Computed values

| Formula | Space group | System | Functional | Remark | Result | measured |
|---|---|---|---|---|---|---|
| HfZrTaCu | I4/mmm, No. 139 | - | DFT-HSE06 | - | DOS near EF (about ±0.4 eV) 0.687 states/eV per atom; G_VRH 46.31 GPa; aggregate Young's modulus Y (VRH) 124.5 GPa; maximum phonon frequency at Γ (simulation cell) 189.5 cm⁻¹; Poisson's ratio (Voigt–Reuss–Hill average) 0.344; aggregate compressional wave velocity VP 4.156 km s⁻¹ | - |
| KAgO2 | C2/c, No. 15 | - | r2SCAN+D3(BJ) | - | static dielectric constant ε0 6.1 | - |
| SiTe2 | I-42d, No. 122 | - | DFT-PBEsol | - | theoretical Eg^dir 1.283 eV | - |
| scheelite-type SrMoO4 | I4_1/a, No. 88 | (001) plane strained biaxially by +1.5%, remaining dimensions unchanged | DFT-r2SCAN | without LO-TO splitting | highest-frequency Γ mode without LO–TO splitting 894 cm⁻¹ | unstrained SrMoO4 (I41/a): highest zone-centre phonon 887 cm⁻¹ (powder, Raman) |
| As2SO6 | C2/c, No. 15 | - | DFT-PBEsol | doubtful | directional harmonic mean hole mass ⟨1/mh*⟩⁻¹ 2.084 m₀ | - |
| TiNbPtAl5 | Pmm2, No. 25 | - | DFT-r2SCAN | - | ρ(300 K) 26.4 μΩ·cm | - |
| Sc4SbTe4 | C2/m, No. 12 | under uniaxial strain of -1% in the [001] direction | DFT-r2SCAN | - | lowest optical phonon frequency at Γ (imaginary shown as negative) 64.62 cm⁻¹ | - |
| L12 Mn3Ge | Pm-3m, No. 221 | ε_biax = -2% in the (001) plane | HSEsol | doubtful; without LO-TO splitting | highest-frequency Γ mode without LO–TO splitting 240 cm⁻¹ | - |
| BaSrAl3GaO8 | P3, No. 143 | - | DFT-PBEsol | - | me* 0.39 m₀ | - |
| YAuP2 | I-4m2, No. 119 | - | SOGGA11 | - | ρ0λ within the basal plane 32.16 10⁻¹⁶ Ω m²; ρλ product along [001] 38.27 10⁻¹⁶ Ω m² | - |
| wurtzite MgSe | P63mc | +1.2% biaxial strain in the (10-10) plane | DFT-PBEsol | - | theoretical E_gap 2.49 eV | unstrained MgSe (zincblende, F-43m): band gap 4.0 eV |
| Ga3VO7 | R3m, No. 160 | ε_biax = +2% in the (11-20) plane | DFT-PBEsol | without LO-TO splitting | highest-frequency Γ mode without LO–TO splitting 985 cm⁻¹ | - |
| BaCu2S2 | P-3m1, No. 164 | - | DFT-PBEsol | without LO-TO splitting | highest-frequency Γ mode without LO–TO splitting 310 cm⁻¹ | - |
| NiAs-type ScTe | P63/mmc | +2% uniaxial strain along [1-100], other dimensions held | DFT-r2SCAN | - | mean NN distance 2.965 Å; shortest Sc–neighbor distance in the first coordination shell 2.965 Å; maximum distance from Sc to its first-shell neighbors 2.977 Å | - |
| Cs2KCuF6 double perovskite | - | ε_biax = -2.4% in the (111) plane | PBEsol+D3(BJ) | - | magnetic moment 0.20 Bohr magnetons per atom | - |
| 10H-SiC | P3m1, No. 156 | under uniaxial strain of +1% in the [0001] direction | Tersoff (force field) | - | strain energy 1.692 meV atom⁻¹; tension-positive uniaxial stress 5.215 GPa | - |
| CsAuBr2 | C2/m, No. 12 | - | optB88-vdW | - | maximum phonon frequency at Γ (simulation cell) 241.8 cm⁻¹ | - |
| Al4NP2As | Pmm2, No. 25 | - | PET-MAD-S 1.6 (machine-learned potential) | - | lowest optical phonon frequency at Γ (imaginary shown as negative) 109.6 cm⁻¹ | - |
| Ca3Mg | P6_3/mmc, No. 194 | - | PET-OMAD-S (machine-learned potential) | - | G_VRH 8.02 GPa; aggregate Young's modulus Y (VRH) 21.23 GPa; elastic constant C11 31.88 GPa; elastic constant C12 17.82 GPa; elastic constant C13 9.90 GPa; elastic constant C33 41.68 GPa | - |
| InGeTe2 | R-3m | +1% uniaxial strain along [1-100] | DFT-r2SCAN | - | lowest optical phonon frequency at Γ (imaginary shown as negative) 21.45 cm⁻¹ | - |
| fluorite-type AuIn2 | - | under uniaxial strain of -0.8% in the [111] direction | DFT-r2SCAN | without LO-TO splitting | highest-frequency Γ mode without LO–TO splitting 120 cm⁻¹ | - |
| SrCuN | P4_2/mmc, No. 131 | cell parameters taken from CaCuN | sX-LDA | - | theoretical E_gap 0.49 eV | - |
| Ta2CrCo | Fm-3m, No. 225 | cell parameters taken from Ta2CrRu | DFT-PBEsol | - | lowest optical phonon frequency at Γ (imaginary shown as negative) 146.4 cm⁻¹ | - |
| LaNbSe4 | P2/c, No. 13 | - | SevenNet-0+D3(BJ) (machine-learned potential) | without LO-TO splitting | highest-frequency Γ mode without LO–TO splitting 259 cm⁻¹ | - |